Simulation summary

HSE predicts that CuLaSrSe<sub>3</sub> (space group Pnma) has a calculated least direct gap of 2.09 eV.
HSE predicts that Hg<sub>2</sub>BaNa<sub>2</sub>O<sub>4</sub> (space group P4/nbm) has a calculated least direct gap of 3.25 eV and a calculated band gap with spin-orbit coupling of 3.18 eV.
r2SCAN+U predicts that wolframite-type VFeO<sub>4</sub> (space group P2/c) has a calculated least direct gap of 2.05 eV. In the lab, VFeO4 (phase I, P-1) shows a band gap of 2.1 eV.
r2SCAN+rVV10 gives chalcopyrite GaAgSe<sub>2</sub> a calculated least direct gap of 0.84 eV. Experiment gives it a band gap of 1.8 eV (chalcopyrite, 298 K).
HSE gives In<sub>2</sub>Ge<sub>2</sub>O<sub>7</sub> (space group Fd-3m) a calculated least direct gap of 3.16 eV and a calculated band gap with spin-orbit coupling of 3.14 eV. As measured, In2Ge2O7 (C2/m) has a band gap of 4.43 eV.
HSE gives BiAlCdTe (space group R3m) a calculated least direct gap of 0.65 eV and a calculated band gap with spin-orbit coupling of 0.09 eV.
HSE gives chalcopyrite GaCuTe<sub>2</sub> a calculated least direct gap of 1.32 eV and a calculated band gap with spin-orbit coupling of 1.07 eV. When it is measured, the band gap is 1.23 eV (chalcopyrite) and the band gap is 1.24 eV (chalcopyrite).
HSE predicts that double perovskite MoCaBa<sub>2</sub>O<sub>6</sub> has a calculated least direct gap of 3.53 eV.
HSE predicts that AlGeSe (space group R-3m) has a calculated least direct gap of 1.45 eV.
HSE predicts that PtBa<sub>3</sub>O<sub>4</sub> (space group I4/mmm) has a calculated least direct gap of 3.09 eV.
HSEsol gives MgTeO<sub>4</sub> (space group P2<sub>1</sub>/c) a calculated least direct gap of 3.55 eV, a calculated band gap with spin-orbit coupling of 3.56 eV, a density of 5.50 g/cm³ and an energy above competing phases of -51 meV/atom.
HSE predicts that AlCd<sub>2</sub>AgTe<sub>4</sub> (space group I-42m) has a calculated least direct gap of 1.82 eV and a calculated band gap with spin-orbit coupling of 1.58 eV.
HSE gives CuMg2AlSe4 (space group I-42m) a calculated least direct gap of 2.72 eV and a calculated band gap with spin-orbit coupling of 2.67 eV.
HSE gives HgAg<sub>2</sub>GeSeS<sub>3</sub> (space group Cm) a calculated least direct gap of 1.04 eV.
r²SCAN predicts that HgLiAsO<sub>4</sub> (space group Pnma) has a calculated least direct gap of 1.52 eV.
HSE gives BeSr<sub>2</sub>O<sub>3</sub> (space group Cmce) a calculated least direct gap of 5.63 eV.
HSE predicts that chalcopyrite BeSiAs2 (space group I-42d) has a calculated least direct gap of 1.64 eV and a calculated band gap with spin-orbit coupling of 1.54 eV.
HSE gives zircon-type YPO<sub>4</sub> a calculated least direct gap of 8.05 eV, a density of 4.25 g/cm³ and an energy above competing phases of -173 meV/atom. Measurements on YPO4 (I41/amd) find an optical gap of 8.55 eV (powder, 7 K, exciton peak in VUV luminescence excitation spectrum) and a density of 4.277 g/cm³ (xenotime, X-ray density).
HSE gives Sn<sub>3</sub>CaO<sub>4</sub> (space group P-62c) a calculated least direct gap of 2.05 eV and a calculated band gap with spin-orbit coupling of 2.04 eV.
HSE gives K2NiF4-type SnBa<sub>2</sub>O<sub>4</sub> a calculated least direct gap of 4.72 eV and a calculated band gap with spin-orbit coupling of 4.37 eV.
HSE gives Pd<sub>3</sub>CaBa<sub>2</sub>O<sub>6</sub> (space group Fmmm) a calculated least direct gap of 3.15 eV.
HSE predicts that CrCa<sub>3</sub>N<sub>4</sub> (space group Pmn2<sub>1</sub>) has a calculated least direct gap of 2.97 eV, a density of 3.07 g/cm³ and an energy above competing phases of 109 meV/atom.
HSE06+D3 predicts that Rb2Sn2O3 (space group R-3m) has a calculated least direct gap of 1.55 eV, a calculated band gap with spin-orbit coupling of 1.45 eV, a density of 4.92 g/cm³ and an energy above competing phases of -28 meV/atom.
r²SCAN gives In<sub>2</sub>O<sub>3</sub> (space group C2/m) (non-spin-polarized) a calculated least direct gap of 1.62 eV. As measured, In2O3 (cubic bixbyite, Ia-3) has a band gap of 2.9 eV.
HSE gives kyawthuite (BiSbO<sub>4</sub>) a calculated least direct gap of 4.52 eV and a calculated band gap with spin-orbit coupling of 4.10 eV.
HSE predicts that Ba<sub>3</sub>TeO<sub>6</sub> (space group R-3) has a calculated least direct gap of 5.47 eV.
HSE gives LiSCN (space group Pnma) a calculated least direct gap of 4.98 eV.
r²SCAN predicts that Sc<sub>2</sub>BaS<sub>4</sub> (space group Pnma) has a calculated least direct gap of 1.67 eV.
HSE06+D3 predicts that MgHgZn2Se4 (space group I-4) has a calculated least direct gap of 2.01 eV, a calculated band gap with spin-orbit coupling of 1.88 eV, a density of 5.74 g/cm³ and an energy above competing phases of 31 meV/atom.
HSE gives xenotime-type LuPO<sub>4</sub> a calculated least direct gap of 8.10 eV. As measured, it has an optical gap of 8.6 eV (host exciton creation energy).
HSE gives GaFeO<sub>4</sub> (space group P2<sub>1</sub>/c) a calculated least direct gap of 1.13 eV.
HSE gives TaHoO<sub>4</sub> (space group C2/c) (remark: 4f levels left out) a calculated least direct gap of 5.91 eV.